With GGA-PBE, we obtain for cubic FeBaO3 a magnetic moment of 0.7 μB per atom. Experiment gives it a saturation moment per atom of 0.7 μB (cubic perovskite, powder, in a saturating field, magnetisation). Calculations on SnPbSe2 (space group #166) (using the PbSnS2 cell parameters) with GGA-PBEsol yield an elastic constant C44 of 72.67 GPa. With PBE+D3, we obtain for CuPt-ordered In2PAs (space group R3m) a volume of 28 Å³ per atom. With PBEsol+D3(BJ), we obtain for TlSbO2 (space group #99) (-1.5% (001) biaxial strain) a computed smallest direct gap of 1.359 eV.